Calculated properties

P4Ta2O11 (space group No. 2) by GGA-PBEsol → hole mass (harmonic mean over directions) 3.163 m_e
PtIrBa2O6 (space group No. 164) by LDA → density of states within about 0.2 eV of the Fermi level 0.784 states/eV per atom
defect chalcopyrite CdAl2Se4 (space group I-4), -0.8% biaxial strain in the (001) plane by HSE06@PBE → calculated smallest direct gap 2.993 eV; vs measured: unstrained CdAl2Se4 (I-4): band gap = 2.95 eV (single crystal, 295 K, transmittance and reflectance)
Sn2In6Ag2AuCu5 (space group No. 42), +2.4% biaxial (010) strain at constant perpendicular cell length by r²SCAN (remark: doubtful) → density of states within about 0.4 eV of the Fermi level 0.305 states/eV per atom, energy relative to the unstrained cell 10.39 meV/atom
LiH2I (space group No. 11), +0.75% (001) biaxial strain by rev-vdW-DF2 → lattice constant a 4.154 Å, lattice constant b 4.169 Å, lattice constant c 9.331 Å, density 2.792 g/cm³, mean distance to the nearest neighbour 1.771 Å, shortest distance from H to its first shell of neighbours 0.766 Å
LuHBrI (space group No. 164), P-3m1 chemical order, 15% hetero-pairs by vdW-DF (remark: doubtful: it includes the strain energy of another functional's geometry) → energy of formation -1.53 eV/atom
Fe3Co4Ge (space group P4/mmm) by AM05 (remark: doubtful: it includes the strain energy of another functional's geometry) → energy of formation -0.10 eV/atom
InNbTaB (space group No. 164), constrained to the TaNbInC lattice by GGA-PBEsol → mean distance to the nearest neighbour 2.390 Å, mean distance from the B site to its 6 nearest neighbours 2.199 Å